First-principles data

Calculations on In3Se4 [R-3m] with r2SCAN+rVV10 yield a pressure derivative of the highest mode frequency of 2.8 cm-1/GPa, a Grüneisen parameter of the highest-frequency mode of 0.51, a minimum mode Grüneisen parameter γ_min (ω ≥ 50 cm-1) of 0.32 and a K0 of 36 GPa.
Calculations on MnAlSi [Pnma] with r2SCAN yield a pressure derivative of the highest mode frequency of 3.8 cm-1/GPa, a Grüneisen parameter of the highest-frequency mode of 1.38, a minimum mode Grüneisen parameter γ_min (ω ≥ 50 cm-1) of 1.1 and a K0 of 191 GPa.
Calculations on MgHg4Se5 [I-4m2] with r2SCAN+rVV10 yield a pressure derivative of the highest mode frequency of 6.3 cm-1/GPa, a Grüneisen parameter of the highest-frequency mode of 1.14, a minimum mode Grüneisen parameter γ_min (ω ≥ 50 cm-1) of 1.14 and a K0 of 53 GPa.
Calculations on barium orthovanadate [R-3m] with r2SCAN yield a pressure derivative of the highest mode frequency of 4.1 cm-1/GPa, a Grüneisen parameter of the highest-frequency mode of 0.37, a minimum mode Grüneisen parameter γ_min (ω ≥ 50 cm-1) of 0.19 and a K0 of 78 GPa.
With r2SCAN, we obtain for Ag3Sb [Pmmn] a pressure derivative of the highest mode frequency of 4.5 cm-1/GPa, a Grüneisen parameter of the highest-frequency mode of 2.80, a minimum mode Grüneisen parameter γ_min (ω ≥ 50 cm-1) of 2.3 and a K0 of 83 GPa.
With r2SCAN, we obtain for La(CN2)F [Cmcm] a pressure derivative of the highest mode frequency of 6.2 cm-1/GPa, a Grüneisen parameter of the highest-frequency mode of 0.31, a minimum mode Grüneisen parameter γ_min (ω ≥ 50 cm-1) of -0.12 and a K0 of 104 GPa.
Calculations on PdSbTe [P213] with r2SCAN yield a pressure derivative of the highest mode frequency of 4.3 cm-1/GPa, a Grüneisen parameter of the highest-frequency mode of 2.13, a minimum mode Grüneisen parameter γ_min (ω ≥ 50 cm-1) of 0.0 and a K0 of 85 GPa.
In the lab, CaCuO2 (P4/mmm) shows a bulk modulus of 96 GPa. With r2SCAN, we obtain for infinite-layer CaCuO2 a pressure derivative of the highest mode frequency of 6.7 cm-1/GPa, a Grüneisen parameter of the highest-frequency mode of 1.42, a minimum mode Grüneisen parameter γ_min (ω ≥ 50 cm-1) of 1.42 and a K0 of 127 GPa.
Calculations on Al2GeO4F2 [Pnma] with r2SCAN yield a pressure derivative of the highest mode frequency of 5.4 cm-1/GPa, a Grüneisen parameter of the highest-frequency mode of 0.89, a minimum mode Grüneisen parameter γ_min (ω ≥ 50 cm-1) of -0.03 and a K0 of 145 GPa.
With r2SCAN+U, we obtain for Ag2NiO2 [R-3m] (remark: In frozen waves, with the same functional and other k-points, the mode nearest to the one at 239 cm⁻¹ lies at 228, so that frequency is doubtful) a pressure derivative of the highest mode frequency of 4.5 cm-1/GPa, a Grüneisen parameter of the highest-frequency mode of 1.58, a minimum mode Grüneisen parameter γ_min (ω ≥ 50 cm-1) of 1.4 and a K0 of 149 GPa.
With r2SCAN, we obtain for Ca4SbAsO [I4mm] a pressure derivative of the highest mode frequency of 15.9 cm-1/GPa, a Grüneisen parameter of the highest-frequency mode of 2.26, a minimum mode Grüneisen parameter γ_min (ω ≥ 50 cm-1) of -0.3 and a K0 of 54 GPa.
Calculations on zinc fluorosilicate [R-3] with r2SCAN yield a pressure derivative of the highest mode frequency of 1.0 cm-1/GPa, a Grüneisen parameter of the highest-frequency mode of 0.05, a minimum mode Grüneisen parameter γ_min (ω ≥ 50 cm-1) of 0.05 and a K0 of 35 GPa.
With r2SCAN, we obtain for L12 YPd3 a pressure derivative of the highest mode frequency of 3.3 cm-1/GPa, a Grüneisen parameter of the highest-frequency mode of 2.47, a minimum mode Grüneisen parameter γ_min (ω ≥ 50 cm-1) of 2.2 and a K0 of 137 GPa.
With r2SCAN, we obtain for MgBe2Se3 [Cc] a pressure derivative of the highest mode frequency of 9.8 cm-1/GPa, a Grüneisen parameter of the highest-frequency mode of 1.29, a minimum mode Grüneisen parameter γ_min (ω ≥ 50 cm-1) of -0.6 and a K0 of 67 GPa.
Calculations on La5Nb2O12 [C2/m] with r2SCAN yield a pressure derivative of the highest mode frequency of 4.4 cm-1/GPa, a Grüneisen parameter of the highest-frequency mode of 0.87, a minimum mode Grüneisen parameter γ_min (ω ≥ 50 cm-1) of 0.49 and a K0 of 141 GPa.
With r2SCAN+rVV10, we obtain for BaCaMgSbAs [Cmc2_1] a pressure derivative of the highest mode frequency of 8.0 cm-1/GPa, a Grüneisen parameter of the highest-frequency mode of 1.17, a minimum mode Grüneisen parameter γ_min (ω ≥ 50 cm-1) of 0.0 and a K0 of 42 GPa.
Calculations on L12 TaIr3 [Pm-3m] with r2SCAN yield a pressure derivative of the highest mode frequency of 1.3 cm-1/GPa, a Grüneisen parameter of the highest-frequency mode of 2.65, a minimum mode Grüneisen parameter γ_min (ω ≥ 50 cm-1) of 2.65 and a K0 of 350 GPa.
With r2SCAN, we obtain for BaGdO3 [R-3c] a pressure derivative of the highest mode frequency of 6.7 cm-1/GPa, a Grüneisen parameter of the highest-frequency mode of 1.20, a minimum mode Grüneisen parameter γ_min (ω ≥ 50 cm-1) of -0.15 and a K0 of 103 GPa.
When NaI (Fm-3m) is measured, the bulk modulus is 15.1 GPa (rocksalt, 293 K). Calculations on sodium iodide [Fm-3m] with r2SCAN+rVV10 yield a pressure derivative of the highest mode frequency of 16.7 cm-1/GPa, a Grüneisen parameter of the highest-frequency mode of 2.50, a minimum mode Grüneisen parameter γ_min (ω ≥ 50 cm-1) of 2.5 and a K0 of 19 GPa.
Calculations on BaNd2NiO5 [Immm] with r2SCAN+U yield a pressure derivative of the highest mode frequency of 9.1 cm-1/GPa, a Grüneisen parameter of the highest-frequency mode of 1.71, a minimum mode Grüneisen parameter γ_min (ω ≥ 50 cm-1) of 1.0 and a K0 of 131 GPa.
Experimentally, V3Ge (Pm-3n) has a bulk modulus of 176.7 GPa (A15, 4 K, adiabatic). Calculations on A15 V3Ge [Pm-3n] with r2SCAN yield a pressure derivative of the highest mode frequency of 3.3 cm-1/GPa, a Grüneisen parameter of the highest-frequency mode of 2.33, a minimum mode Grüneisen parameter γ_min (ω ≥ 50 cm-1) of 0.6 and a K0 of 197 GPa.
With r2SCAN, we obtain for ThOs2Si2 [I4/mmm] a pressure derivative of the highest mode frequency of 4.0 cm-1/GPa, a Grüneisen parameter of the highest-frequency mode of 1.88, a minimum mode Grüneisen parameter γ_min (ω ≥ 50 cm-1) of 1.0 and a K0 of 189 GPa.
With r2SCAN, we obtain for D022 tantalum trialuminide a pressure derivative of the highest mode frequency of 4.0 cm-1/GPa, a Grüneisen parameter of the highest-frequency mode of 1.56, a minimum mode Grüneisen parameter γ_min (ω ≥ 50 cm-1) of 1.5 and a K0 of 143 GPa.
Calculations on tetragonal yttrium oxyfluoride [P4/nmm] with r2SCAN yield a pressure derivative of the highest mode frequency of 4.0 cm-1/GPa, a Grüneisen parameter of the highest-frequency mode of 0.99, a minimum mode Grüneisen parameter γ_min (ω ≥ 50 cm-1) of 0.99 and a K0 of 136 GPa.